Computed values

Compound, Space group, experiment, Method, Result
ZrSiO, #129, -, PBE, formation energy -1.8 eV per atom
AcAlF₆, #132, -, HSE06, theoretical least direct gap 9.36 eV
LiSr₂PdH₅, #47, -, r2SCAN, net magnetic moment 0.0 μB per atom
Ac₂ZrTiO₆, #14, -, r2SCAN, theoretical band gap 0.0 eV
NbNS₄, #2, -, r2SCAN+rVV10, net magnetic moment 0.0 μB per atom
BaB₂O₃F₂, #5, -, HSE06, net magnetic moment 0.0 μB per atom
La₅Tl₂PbN, #140, -, PBE, formation energy -0.7 eV per atom
Sr₃GeO, #62, -, PBE, density 4.44 g/cm³; energy above competing phases -9 meV/atom; cohesive energy 3.76 eV/atom
AgGaTe₂ (silver gallium ditelluride), #115, AgGaTe2 (I-42d): volume = 29.51 Å³/atom (diffraction), r2SCAN+rVV10, volume 30 Å³ per atom
CsPdAgAs₂, #11, -, r2SCAN, net magnetic moment 0.0 μB per atom
W₄Fe₁₁Al₅, #87, -, r2SCAN, formation energy -0.1 eV per atom
TlMo3Se3, P63/m, -, r2SCAN+rVV10, volume 22 Å³ per atom